Calculated properties

1. ZnPdPtSi2 in C2: r2SCAN density of states within about 0.4 eV of the Fermi level 0.278 states/eV per atom, highest zone-centre vibration of the computed cell 403.5 cm⁻¹, energy of mixing from ZnPt2Si2 and ZnPd2Si2 in the C2/m structure -6.716 meV/atom
2. InAlBP3 in Cm, +2.4% uniaxial strain along [010], other dimensions held: r2SCAN energy relative to the unstrained cell 5.132 meV/atom, uniaxial stress, positive in tension 3.674 GPa
3. FeSi2 in I4/mcm: HSE06 (remark: not the ground state) volume 12.3 Å³/atom; vs expt.: FeSi2 (P4/mmm): volume = 12.47 Å³/atom (diffraction)
4. InAl2B2N5 in Imm2, +3% uniaxial strain along [001]: HSE06 volume 9.2 Å³/atom
5. BeZnGe2N4 in I-4, at 4.5 GPa: r2SCAN lattice constant a 4.318 Å, lattice constant c 8.593 Å, density 5.714 g/cm³, mean distance to the nearest neighbour 1.826 Å, shortest distance from Be to its first shell of neighbours 1.783 Å, longest distance from Be to its first shell of neighbours 1.783 Å
6. MgCdZn2TeS3 in Cm: optPBE-vdW theoretical band gap 1.04 eV
7. MnCo2Zn4 in R-3m, on the lattice of MnCo2Al4: r2SCAN net magnetic moment 0.88 μB/atom
8. BaMgLi2V2O8 in P-3: r2SCAN lowest optical phonon at the zone centre (negative if imaginary) 103.9 cm⁻¹